Simulation summary

r²SCAN predicts that HfTi2W3N6 (space group P3m1) (+1% equibiaxial strain in (0001)) has an atomic volume of 10.4 A^3/atom.

optB88-vdW gives CdHgZn2S4 (space group P3m1) an atomic volume of 23.4 A^3/atom.

SevenNet-0 (machine-learned potential) predicts that SmPd2Ga2 (space group I4/mmm) has an atomic volume of 19.2 A^3/atom. Experiment gives it a volume of 18.52 Å³/atom (298 K, diffraction).

vdW-DF2 predicts that Co2NiSi6 (space group I4/mmm) (+1.6% equibiaxial strain in (110)) has an atomic volume of 14.3 A^3/atom.

MACE-MPA-0 (machine-learned potential) gives Ge3Sn (space group P3m1) an atomic volume of 26.2 A^3/atom.

LDA gives Mg3SeTe2 (space group Imm2) (-1.5% [100] uniaxial strain) an atomic volume of 30.3 A^3/atom.

PBE gives LuAlO3 (space group R3m) (-3% equibiaxial strain in (0001)) an atomic volume of 11.3 A^3/atom.

vdW-DF2 gives TiNb4Ru5 (space group P4/mmm) an atomic volume of 16.8 A^3/atom.

LDA predicts that LiCl (space group P63mc) has an atomic volume of 19.4 A^3/atom. Experimentally, LiCl (Fm-3m) has a volume of 17.00 Å³/atom (diffraction).

PET-MAD-S 1.6 (machine-learned potential) gives Ge3C (space group Cm) an atomic volume of 16.9 A^3/atom.

MACE-MPA-0 (machine-learned potential) predicts that CoCu (space group R-3m) has an atomic volume of 11.4 A^3/atom.

PET-MAD-S 1.6+D3(BJ) (machine-learned potential) gives Cd4TeS3 (space group P-43m) (+0.8% [111] uniaxial strain) an atomic volume of 27.2 A^3/atom.

PET-OMAD-S (machine-learned potential) gives Ge3Si (space group P3m1) an atomic volume of 22.0 A^3/atom.

PET-OMat-S (machine-learned potential) gives HfZrC2 (space group R-3m) an atomic volume of 12.8 A^3/atom.

PET-OMat-S (machine-learned potential) gives Mg3ZnSn2O8 (space group R-3m) (+1.6% [0001] uniaxial strain) an atomic volume of 11.8 A^3/atom.

PBE+D3(BJ) predicts that WMoS2Se2 (space group Pm) (+1.5% [100] uniaxial strain) has an atomic volume of 18.7 A^3/atom.

PBEsol predicts that InBSb2 (space group P3m1) has an atomic volume of 25.3 A^3/atom.

PBEsol predicts that InGaAlP3 (space group Cm) has an atomic volume of 21.8 A^3/atom.

PBEsol predicts that In3GaN4 (space group Pm) (+1.6% [010] uniaxial strain) has an atomic volume of 14.5 A^3/atom.

PBEsol gives CuPt (space group P-6m2) an atomic volume of 13.4 A^3/atom.

PBE gives WN (space group C2/m) an atomic volume of 11.9 A^3/atom. Measurements on WN (P-6m2) find a volume of 10.23 Å³/atom (diffraction).

SevenNet-l3i5 (machine-learned potential) gives AgGaOS (space group P3m1) an atomic volume of 16.8 A^3/atom.

PBEsol gives KNaI2 (space group R-3m) (-1.5% equibiaxial strain in (0001)) an atomic volume of 36.9 A^3/atom.

PBEsol gives SrTiO3 (space group Imma) an atomic volume of 11.8 A^3/atom. In the lab, SrTiO3 (Pm-3m) shows a volume of 11.91 Å³/atom (diffraction).